According to PBE, MgMnO2 [C2/m] has a mean atomic volume of 10.3 A^3/atom.
At the AM05 level, an ultrathin sheet of HfVS2Se2 shows a net magnetic moment μ of 0.17 μB/atom.
At the revTPSS level, Cu6InBi [Pmm2] (remark: doubtful: it includes the strain energy of another functional's geometry) shows a heat of formation of 0.08 eV atom⁻¹.
According to PBEsol, TiMoN2 [P-6m2] (-0.8% (0001) biaxial strain) has a near-Fermi-level density of states (DOS, window half-width ≈ 0.2 eV) of 0.330 states/eV per atom, an average Fermi velocity of 2.107 10⁵ m/s, a strain-induced change in total energy of 3.003 meV/atom and an average in-plane stress (tensile positive) of -6.177 GPa.
According to MEAM (force field), Pt2Al3 [P-3m1] (-2.4% biaxial (0001) strain at constant perpendicular cell length) has a strain-induced change in total energy of 25.14 meV/atom and an average in-plane stress (tensile positive) of -11.02 GPa.
According to PBEsol, ZrMoMn2Ru4 [R-3m] (-0.75% (0001) biaxial strain) has a mean atomic volume of 14.3 A^3/atom.
At the PET-MAD-S 1.6 (machine-learned potential) level, WCrO6 [P4212] shows a mean atomic volume of 13.4 A^3/atom.
At the r²SCAN level, CsK2MnF7 [P4/mbm] shows a largest atomic spin magnetic moment of 2.820 μB.
According to LDA, SnGe5N8 [Pm] has a calculated minimum vertical band gap of 1.594 eV.
At the r²SCAN level, Ga4Al2P3Bi3 [P-4m2] shows a calculated E_gap of 0.00 eV.
According to PBEsol, low cristobalite (SiO2) (P = 6 GPa) has a mean atomic volume of 11.5 A^3/atom. Experiment gives SiO2 (P41212) at ambient pressure a volume of 14.36 Å³/atom (301 K, diffraction).
According to PBEsol, an ultrathin sheet of SnSb2Te4 has a lattice parameter a of 4.279 Å, an average nearest-neighbor distance of 3.032 Å, a thickness between the outermost atoms of 11.00 Å, a shortest Sb–neighbor distance in the first coordination shell of 2.974 Å and a longest Sb–X distance (X = first-shell neighbor) of 3.152 Å.
At the r²SCAN level, Mn2NiPd [P4/mmm] shows a near-Fermi-level density of states (DOS, window half-width ≈ 0.4 eV) of 0.401 states/eV per atom and a largest atomic spin magnetic moment of 3.904 μB.
According to PET-MAD-S 1.6 (machine-learned potential), Mg3P2 [P-3m1] has a bulk elastic modulus of 66 GPa.
At the PET-OMat-S (machine-learned potential) level, EuCO3 [R3m] (P = 6 GPa) shows a mean atomic volume of 12.0 A^3/atom.
At the r²SCAN level, an ultrathin sheet of TaNbMo2Se8 (uniaxially strained in-plane by -0.75%, normal to a shortest lattice vector) shows an electron work function of 5.62 eV.